DFT results

| Compound | Space group | System | Theory | κ_L along c at 300 K (HSE06, phonon BTE) [W m⁻¹ K⁻¹] | lab value |
|---|---|---|---|---|---|
| zinc beryllium telluride ZnBeTe2 | I-42d | temperature: 300 | DFT-HSE06 | 15.44 | - |
| HgZn3O4 | Pmn21 | temperature: 300 | DFT-HSE06 | 7.17 | - |
| CaGa4O7 | C2/c | temperature: 300 | DFT-HSE06 | 10.68 | - |
| zinc indium gallium telluride ZnInGaTe4 | I-4 | temperature: 300 | DFT-HSE06 | 4.09 | - |
| calcium cadmium telluride CaCd4Te5 | I-4m2 | temperature: 300 | DFT-HSE06 | 1.41 | - |
| chalcopyrite GaCuS2 | - | temperature: 300 | DFT-HSE06 | 10.15 | thermal conductivity = 9.3 W/(m K) (295 K) |
| 2H-CoAgO2 | - | temperature: 300 | DFT-HSE06 | 46.36 | - |
| BaCa2Y6O12 | P-6 | temperature: 300 | DFT-HSE06 | 5.01 | - |